{"compound": "HfZr2Zn3", "space_group": "I4/mmm, No. 139", "system": "I4/mmm order with 67% unlike pairs", "method": "optPBE-vdW", "remark": "doubtful: it includes the strain energy of another functional's geometry", "ΔE vs. P4/mmm order [meV atom⁻¹]": 0.850}
{"compound": "La3Au3Bi4", "space_group": "I-43d, No. 220", "method": "HSE", "computed direct band gap [eV]": 0.782}
{"compound": "SrHfSe3", "space_group": "Cmcm, No. 63", "method": "r²SCAN", "conduction-band effective mass [m0]": 0.27}
{"compound": "Sc4Al3N7", "space_group": "R3m, No. 160", "method": "PET-OMAD-S (machine-learned potential)", "elastic constant C44 [GPa]": 141.9, "Poisson's ratio (Voigt–Reuss–Hill average)": 0.216, "longitudinal sound velocity vl (polycrystalline) [km/s]": 9.999, "S-wave velocity of the polycrystalline material [km/s]": 6.020, "Debye temperature from elastic wave velocities [K]": 922.4}
{"compound": "TaSn", "space_group": "P63/mmc", "method": "PET-OMAD-S (machine-learned potential)", "mean atomic volume [Å³ per atom]": 26.6}
{"compound": "MoWZr2S8", "space_group": "P3m1, No. 156", "method": "rVV10", "density of electronic states g(E) within roughly 0.4 eV on either side of the Fermi level [states/eV per atom]": 0.245}
{"compound": "Cd5Zn2Se7", "space_group": "R3m", "system": "+0.5% biaxial strain in the (0001) plane", "method": "HSE", "strain along the (0001) plane normal [%]": -0.389}
{"compound": "C10H14O4Pt", "space_group": "P-1", "method": "LDA", "remark": "doubtful", "harmonic mean of the directional hole effective masses [m0]": 2.146}
{"compound": "Ga4Al3P4As3", "space_group": "R3m, No. 160", "method": "PET-OMAD-S (machine-learned potential)", "formation enthalpy [eV/atom]": -0.41}
{"compound": "MgScTa", "space_group": "I4mm, No. 107", "method": "GGA-PBEsol", "mean atomic volume [Å³ per atom]": 20.3}
{"compound": "BaSrCo4P8", "space_group": "P4/mmm, No. 123", "system": "+1% biaxial strain in the (001) plane", "method": "GGA-PBEsol", "computed band-gap energy [eV]": 0.00}
{"compound": "Hg3Mg5S7Se", "space_group": "P3m1, No. 156", "method": "PBE0@PBE", "computed band-gap energy [eV]": 2.20}
{"compound": "GeP4S7", "space_group": "P-3m1, No. 164", "method": "vdW-DF3-opt1", "mean atomic volume [Å³ per atom]": 18.1}
{"compound": "MgSnCl6", "space_group": "R-3, No. 148", "method": "SevenNet-0 (machine-learned potential)", "B0 [GPa]": 20}
{"compound": "SnGeTe2", "space_group": "R-3m, No. 166", "method": "HSE", "remark": "doubtful: it includes the strain energy of another functional's geometry", "formation enthalpy [eV/atom]": -0.14}
{"compound": "K2CdSnI6", "space_group": "R3, No. 146", "method": "r²SCAN", "theoretical density [g/cc]": 4.148, "avg. NN distance rNN [Å]": 3.127, "cell parameter a [Å]": 8.404, "length of lattice vector c [Å]": 21.03, "⟨d⟩ from the I site to its 4 NNs [Å]": 3.341}
{"compound": "Ni2AlB2", "space_group": "Cmmm", "method": "MACE-MPA-0 (machine-learned potential)", "frequency of the lowest Γ-point optical mode (negative values denote imaginary frequencies) [1/cm]": 102.1}
{"compound": "Sr5BiPO2", "space_group": "Cm, No. 8", "method": "HSEsol", "strong-absorption onset (α = 10 μm⁻¹) [eV]": 2.286, "589 nm reflectivity [%]": 27.93, "index of refraction at 589 nm": 3.213, "optical extinction coefficient at a wavelength of 589 nm": 0.288, "index of refraction at 193 nm": 1.383, "optical extinction coefficient at a wavelength of 193 nm": 1.371}
{"compound": "Sb3Se4", "space_group": "P6_3/m, No. 176", "method": "HSEsol", "density of electronic states g(E) within roughly 0.4 eV on either side of the Fermi level [states/eV per atom]": 0.379}
{"compound": "W6Os7", "space_group": "R-3m, No. 166", "system": "on the lattice of W6Fe7", "method": "LDA", "computed band-gap energy [eV]": 0.00}
{"compound": "Rb4TeSSe4", "space_group": "Cm, No. 8", "system": "+0.8% biaxial strain in the (100) plane", "method": "HSE", "cell parameter a [Å]": 11.07, "cell length b [Å]": 7.995, "length of lattice vector c [Å]": 8.194, "theoretical density [g/cc]": 3.744, "avg. NN distance rNN [Å]": 2.808, "shortest Te–X distance (X in the first shell) [Å]": 2.541}
{"compound": "hcp Sc", "space_group": "P6_3/mmc, No. 194", "method": "MACE-MPA-0 (machine-learned potential)", "mean atomic volume [Å³ per atom]": 24.3, "expt.": "volume 24.81 Å³/atom (diffraction)"}
{"compound": "Al2NP", "space_group": "R3m, No. 160", "system": "at 4 GPa", "method": "LC-ωPBE", "mean atomic volume [Å³ per atom]": 14.2}
{"compound": "CoRuZrSi2", "space_group": "F222, No. 22", "method": "HSE", "density of electronic states g(E) within roughly 0.4 eV on either side of the Fermi level [states/eV per atom]": 0.311}